DFT results

Formula  Symmetry  System  Theory  Remark  Result  measured
RuCuAl4  R-3m  neutral Cu-on-Ru antisite, 24-atom cell, from the pure elements  PBEsol  -  ΔEf 0.36 eV  -
beta-zirconium chloronitride  -  nanosheet, N = 3 layers  r2SCAN  -  computed direct band gap 2.459 eV  bulk ZrNCl (R-3m): smallest direct gap 3.4 eV (at an unstated temperature, by optical absorption)
PtNiSi2  Pmn21  (010) surface, 5.4 Å film  LDA  -  density of states N(E) averaged over approximately EF ± 0.2 eV 0.624 states/eV per atom  -
(11-20)-oriented alpha-germanium(II) telluride surface  -  6.3 Å thin film  HSE06@PBE  -  computed Eg 1.05 eV  bulk GeTe (R3m): optical gap 0.8 eV (crystalline, approximate absorption edge, probably Burstein-shifted above the true gap)
CoNi3  I4/mmm  -  MEAM (force field)  -  compression modulus 195 GPa  -
titanium(III) oxybromide (TiOBr)  No. 59  nanosheet, 1-layer-thick film  r2SCAN+rVV10  -  vacuum work function 4.84 eV  -
TaScN2  No. 194  O atom occupying a N lattice site, 1/16 substitution  r2SCAN  -  unit cell dimension a 3.060 Å; c 10.66 Å; doped-site bond distance d_avg, averaged over the 6 nearest neighbours 2.250 Å; relative change in mean atomic volume 0.140 %  -
ScAlN2  P3m1  -  LDA  -  computed width of the largest electronic gap close to EF 3.177 eV; computed HOMO-LUMO gap 3.177 eV  -
(001)-oriented Ta2TiN3 surface  No. 139  19.5 Å thin film  PBEsol  -  vacuum work function 3.03 eV  -
(010)-oriented GaInAl2Te3Se surface  No. 71  14.6 Å thin film  PBEsol  -  surface formation energy 0.33 J m-2  -
LaSi2TaO8  I-4m2  -  MACE-MPA-0 (machine-learned potential)  -  E_form -3.02 eV per atom  -
LiFeP  P4/nmm  (100) surface, 9.2 Å film  PBE  doubtful  computed Eg 0.00 eV  -
AlIn5Sb6  No. 25  Si atom occupying a Sb lattice site (site 2 of 4), 1/12 substitution  LDA  -  computed HOMO-LUMO gap 0.000 eV  -
(010)-oriented Al4PAs3 surface  No. 8  4.0 Å thin film  HSE06@PBE  -  VBM depth below vacuum 6.17 eV  -
(100)-oriented monoclinic aluminum orthoniobate surface  No. 12  17.4 Å thin film  HSE06@PBE  -  computed direct band gap 5.323 eV  -
(110)-oriented Li2ClF surface  No. 123  16.5 Å thin film  r2SCAN  -  average nearest-neighbour interatomic distance 2.098 Å; slab thickness between the outermost nuclei 15.79 Å; minimum distance between any two atoms 1.788 Å  -